Calculated properties

At the r2SCAN level, Bi substituting for S (site 1 of 3) in Li2B2S5 in Cmcm (1 in 30) (remark: doubtful) shows a theoretical largest gap near EF of 1.156 eV.

At the DD-r2SCANH level, a neutral missing Hg atom in NaHgSe in C2/m (supercell of 24 atoms) (remark: doubtful: the cell, or its vacuum, may be too small for this result) shows a theoretical largest gap near EF of 2.643 eV and a theoretical energy separation between the highest filled and lowest empty states of 2.643 eV.

At the PBEsol level, Eu substituting for La in delafossite LaCuO2 (6.25% Eu-doped) shows a theoretical largest gap near EF of 1.913 eV and a theoretical energy separation between the highest filled and lowest empty states of 0.196 eV.

According to DD-RSH-CAM, Zn2NBr in Pna2_1 has a theoretical largest gap near EF of 4.070 eV and a theoretical energy separation between the highest filled and lowest empty states of 4.070 eV. Measurements on it find a band gap of 3.28 eV.